Ti2MnFeRh2Al2 (space group P-4m2), neutral Fe_{Mn} defect, cell size N_atoms = 32 by r2SCAN (remark: doubtful) => mean outward displacement of first-shell atoms from the defect site -0.018 Å, maximum host-atom displacement 0.085 Å
Ba2In5Al2Ga (space group P-4m2) by r2SCAN => V/N 27.4 Å3/atom
K2NiF4-type C2S by rigid-ion Morse (force field) => V/N 11.0 Å3/atom [experiment: Ca2SiO4 (P21/c): volume = 12.36 Å³/atom (diffraction)]
AgIBr2 (space group C2/m), (100) facet, 7.4 Å thick layer by sX-LDA => valence band maximum below the vacuum level 6.56 eV
LuTaO4 (space group C2/m), (001) surface, 13.4 Å film by r2SCAN => surface energy per unit area 1.29 J/m2
PdNi2Si4 (space group R-3m), (10-11) facet, 12.6 Å thick layer by PBEsol => surface energy per unit area 1.57 J/m2
CsRbPdH4 (space group P-4n2) by PBEsol => V/N 21.9 Å3/atom
TaWMo2P4 (space group P3m1), Sb_{P} defect (next to 3 Mo and 3 Ta), 1 of 16 replaced by r2SCAN => near-Fermi-level density of states (DOS, window half-width ≈ 0.4 eV) 0.397 states/eV per atom
ordered Cd0.25Zn0.75Se (space group Cm, #8), boron atom occupying a zinc lattice site (site 1 of 3), 1 in 12 by HSE06 => calculated largest gap near EF 1.721 eV, calculated gap between the highest occupied and lowest unoccupied levels 0.000 eV [experiment: Cd0.25Zn0.75Se (alloy, F-43m): band gap = 2.46 eV (film, 15 K, photoluminescence)]
La2RhCo3As4 (space group C222), Si_{As} defect (site 1 of 3), 1 of 12 replaced by PBEsol => substitution energy E_sub 0.10 eV
Mg2NiSi (space group P63/mmc), (11-20) facet, 4.1 Å thick layer by r2SCAN => mean nearest-neighbour distance 2.489 Å, slab thickness d between the centres of the outermost atoms 2.508 Å, shortest interatomic distance d_min 2.181 Å
CaMgPt2Al, (100) slab, ~10 Å thick, outermost Al replaced by Zn by PBEsol => mean nearest-neighbour distance 2.615 Å, thickness excluding van der Waals radii 8.516 Å, distance from a substituted site to the nearest host atom in the film 2.489 Å
Zr6CI12 (space group R-3), Cl_{I} defect (3-fold site), 1 of 24 replaced by PBEsol => substitution energy E_sub -0.76 eV
Pb4HgSe5 (space group C2/m) by r2SCAN => D_calc 8.328 g/cm3, mean nearest-neighbour distance 2.971 Å, lattice constant a 14.30 Å, b 4.280 Å, c 10.52 Å, angle between the a and c axes of the conventional cell 118.1 °
thoreaulite (Ta2SnO6), Bi_{Ta} defect, 1 of 8 replaced by HSE06 => calculated largest gap near EF 1.333 eV, calculated gap between the highest occupied and lowest unoccupied levels 1.333 eV
YScSe2 (space group R-3m), S substituting for Se, 1 in 14 by PBEsol => near-Fermi-level density of states (DOS, window half-width ≈ 0.4 eV) 0.512 states/eV per atom
La3NiAl5 (space group P31m) by r²SCAN+rVV10 => near-Fermi-level density of states (DOS, window half-width ≈ 0.4 eV) 0.608 states/eV per atom
Mn3P (space group Cmcm), (001) facet, 5.2 Å thick layer by PBEsol (remark: not the ground state; doubtful) => work function Φ 4.49 eV
CsCu4S3 (space group P4/mmm) by LDA => near-Fermi-level density of states (DOS, window half-width ≈ 0.4 eV) 0.497 states/eV per atom
DyTi2In3Ga (space group Fmm2) by PET-OMat-S (machine-learned potential) => transverse elastic wave velocity in the polycrystal 2.333 km s⁻¹, ΘD (elastic) 280.5 K
YIrSi (space group Pnma) by PET-OMat-S (machine-learned potential) => V/N 18.1 Å3/atom
Sc2AsPO8 (space group Amm2) by LDA => hole effective mass mh* harmonically averaged over directions 2.148 mₑ
In6P3As2Sb (space group P1) by CAM-B3LYP => calculated largest gap near EF 3.116 eV, calculated gap between the highest occupied and lowest unoccupied levels 3.116 eV
Cs2TaF2Br4 (space group C2/m) by r²SCAN+rVV10+SOC => E_f -2.28 eV/atom